[PBE+D3(BJ)] orthorhombic MgGeN2, biaxial ε∥ = -1%, (001) plane: energy relative to the unstrained cell = 2.454 meV/atom, mean in-plane stress, positive in tension = -3.307 GPa
[DFT (PBEsol)] TiSSe, isolated sheet (remark: doubtful): ionization energy = 6.15 eV
[PBE0] monoclinic MnPS3 in C2/m, [010] axis strained uniaxially by +1.5%: calculated smallest direct gap = 3.759 eV, largest spin moment on one atom = 4.427 μB; vs lab value: unstrained MnPS3 (C2/m): band gap 3.0 eV, ordered moment 4.43 μB (for Mn, by neutron diffraction)
[DFT (PBEsol)] monoclinic Ga5PAs4 in Cm: mean electron effective mass = 0.04 m_e
[DFT (PBEsol)] hexagonal ReMoTe4 in P-6m2: density of states within about 0.2 eV of the Fermi level = 0.634 states/eV per atom, largest spin moment on one atom = 0.077 μB
[PBE+U] orthorhombic Co4SrBaO8 in Imm2: lattice constant a = 8.429 Å, lattice constant b = 9.593 Å, lattice constant c = 5.208 Å
[DFT (r2SCAN)] orthorhombic InScN2 in Pmn21, [001] axis strained uniaxially by +1.6%: lowest optical phonon at the zone centre (negative if imaginary) = 97.06 cm⁻¹, mean electronic relative permittivity = 6.369, long-wavelength refractive index (mean over directions) = 2.524
[DFT (PBEsol)] cubic Zn2C in Fm-3m: calculated band gap = 0.00 eV